{"formula": "PbSiCSn", "sg": "Pmm2", "case": "on the lattice of GeSiCSn", "xc": "RPBE", "DOS near EF (about ±0.2 eV) [states/eV per atom]": 0.230, "average electron speed at the Fermi level [10⁵ m/s]": 9.747}
{"formula": "monoclinic MoWN", "sg": "P2/m", "case": "sheared by +4.5% between the [010] and [100] axes", "xc": "DFT (r2SCAN)", "nearest-neighbor distance averaged over all atoms [Å]": 2.146, "smallest first-neighbour distance of tungsten [Å]": 2.138, "longest center-to-vertex distance in the W coordination polyhedron [Å]": 2.159}
{"formula": "rhombohedral Pb₅C₄Ge", "sg": "R3m", "xc": "vdW-DF-C09", "remark": "doubtful: it includes the strain energy of another functional's geometry", "ΔHf [eV atom⁻¹]": 1.34}
{"formula": "orthorhombic tridymite (silica)", "sg": "C222₁", "xc": "HSE06@PBE", "calculated E_gap [eV]": 7.41, "observed": "SiO2 (phase not stated): band gap 9.0 eV (300 K)"}
{"formula": "trigonal NiCo₂Ge₂Si", "sg": "P3m1", "xc": "MACE-MPA-0 (machine-learned potential)", "remark": "doubtful: it relaxed to a cell whose proportions differ from the given one's by over 8%", "V/N [Å³ per atom]": 12.4}
{"formula": "orthorhombic ordered Ga₀.₅Al₀.₅N", "sg": "Pmn2₁", "case": "(001) biaxial strain, ε = -0.8%", "xc": "HSE06@PBE", "calculated smallest direct gap [eV]": 4.096}
{"formula": "tetragonal Ga₂FeCr", "sg": "P4/mmm", "case": "under uniaxial strain of +0.8% in the [110] direction", "xc": "DFT (PBE)", "mean transverse strain ε_trans [%]": -0.222}
{"formula": "hexagonal Rh₅B₄", "sg": "P6₃/mmc", "case": "(101̄0) biaxial strain, ε = +1.2%", "xc": "DFT (PBEsol)", "V/N [Å³ per atom]": 10.7, "observed": "unstrained Rh5B4 (P63/mmc): volume 10.72 Å³/atom (diffraction)"}
{"formula": "HfMoS4", "case": "sheet", "xc": "DFT (PBE)", "nearest-neighbor distance averaged over all atoms [Å]": 2.467, "thickness t measured between outermost atomic centres [Å]": 3.057, "lattice parameter a [Å]": 3.417, "b lattice parameter [Å]": 5.962, "mean bond length between the Mo site and its 6 nearest neighbours [Å]": 2.456}
{"formula": "Mg2H2GeO5", "sg": "Imm2", "case": "+3% shear strain between [010] and [001]", "xc": "DFT (PBEsol)", "energy difference ΔE with respect to the unstrained lattice [meV per atom]": 0.391, "shear stress component [GPa]": 0.334}
{"formula": "trigonal Zr₂W₃Hf₃C₄", "sg": "P3m1", "case": "(0001) biaxial strain, ε = +3.6%", "xc": "DFT (PBEsol)", "V/N [Å³ per atom]": 15.2}
{"formula": "trigonal TlIr₂Ge₂", "sg": "P3̄m1", "xc": "optB86b-vdW", "D(EF) [states/eV per atom]": 0.251}
{"formula": "tetragonal ordered AlAs₀.₅Sb₀.₅", "sg": "P4̄m2", "case": "uniaxial [100] strain of -3%, laterally clamped", "xc": "GW (G0W0 from PBEsol)", "calculated smallest direct gap [eV]": 1.077}
{"formula": "wurtzite lithium fluoride", "case": "(112̄0) biaxial strain, ε = -2%", "xc": "CHGNet 0.3.0 (machine-learned potential)", "energy difference ΔE with respect to the unstrained lattice [meV per atom]": 1.101, "half-trace of the in-plane stress tensor (compression negative) [GPa]": -0.842}
{"formula": "orthorhombic Zr₂SrBaO₆", "sg": "Imm2", "xc": "HSE06@PBE", "calculated E_gap [eV]": 5.42}
{"formula": "cubic Ir₆NbScB", "sg": "F4̄3m", "xc": "MACE-MPA-0 (machine-learned potential)", "ΔHf [eV atom⁻¹]": -0.66}
{"formula": "Zn2SSe", "sg": "P3m1", "xc": "PET-MAD-S 1.6 (machine-learned potential)", "V/N [Å³ per atom]": 21.1}
{"formula": "trigonal germanium diselenide", "sg": "P3̄m1", "xc": "DFT (LDA)", "DOS near EF (about ±0.2 eV) [states/eV per atom]": 0.334, "average electron speed at the Fermi level [10⁵ m/s]": 3.465}
{"formula": "CuPt-ordered Ga₀.₅Al₀.₅As", "case": "under uniaxial strain of +1.2% in the [0001] direction", "xc": "DFT (PBEsol)", "lowest zone-centre optic mode frequency (negative when imaginary) [cm⁻¹]": 64.27}
{"formula": "trigonal ordered AlSe₀.₇₅S₀.₂₅", "sg": "P3m1", "xc": "PBE+D3(BJ)", "lattice parameter a [Å]": 3.684, "c [Å]": 16.12, "crystal density [g/cc]": 3.303, "nearest-neighbor distance averaged over all atoms [Å]": 2.418, "smallest first-neighbour distance of sulfur [Å]": 2.352, "longest center-to-vertex distance in the S coordination polyhedron [Å]": 2.352}
{"formula": "WMoS3Se", "sg": "P3m1", "case": "+3% uniaxial strain along [1-100]", "xc": "rev-vdW-DF2", "mh* (harmonic average over directions) [mₑ]": 0.800, "energy difference ΔE with respect to the unstrained lattice [meV per atom]": 10.27, "applied uniaxial stress (σ > 0 for tension) [GPa]": 5.709}
{"formula": "monoclinic ordered InAs₀.₂₅P₀.₇₅", "sg": "Cc", "xc": "PBE0", "remark": "doubtful: it includes the strain energy of another functional's geometry", "energy relative to the Cm ordering with 42% unlike pairs [meV per atom]": -0.467}
{"formula": "Mo4SeTe7", "sg": "P3m1", "xc": "HSE06@PBE", "calculated smallest direct gap [eV]": 1.052}
{"formula": "MoNbSeTe3", "sg": "P3m1", "xc": "rev-vdW-DF2", "ΔHf [eV atom⁻¹]": -0.45}